{"compound": "CsCrF3", "space_group": "I4/mcm", "method": "r2SCAN+U", "ρ [g/cm3]": 4.76, "decomposition energy (negative if stable) [meV per atom]": 41}
{"compound": "BaPa2O6", "space_group": "P-3m1", "method": "r2SCANh", "formation energy per atom [eV atom⁻¹]": -3.84}
{"compound": "AuPS4", "space_group": "P-1", "method": "r2SCAN+rVV10", "magnetic moment per atom [μ_B/atom]": 0.00}
{"compound": "CuHgSI", "space_group": "Pna2_1", "method": "DFT-PBE", "volume per atom [Å3/atom]": 27.4, "experiment": "volume 26.18 Å³/atom (diffraction)"}
{"compound": "Zr6CuSn", "space_group": "Fm-3m", "method": "DFT-r2SCAN", "ρ [g/cm3]": 7.18, "decomposition energy (negative if stable) [meV per atom]": 52, "cohesive energy E_c [eV atom⁻¹]": 5.37, "electronic density of states at the Fermi level N(E_F) [per eV per atom]": 0.70}
{"compound": "KMgAlH6", "space_group": "I4/mmm", "system": "species: H2, start: crystal", "method": "DFT-r2SCAN", "remark": "the crystal is unstable", "mean ΔE for complete H2 loss [eV per molecule]": 0.62}
{"compound": "ScBN2", "space_group": "R-3m", "method": "DFT-r2SCAN", "compression modulus [GPa]": 154}
{"compound": "Li5Mn4O10", "space_group": "P1", "method": "r2SCAN+U", "ρ [g/cm3]": 4.13, "decomposition energy (negative if stable) [meV per atom]": 41}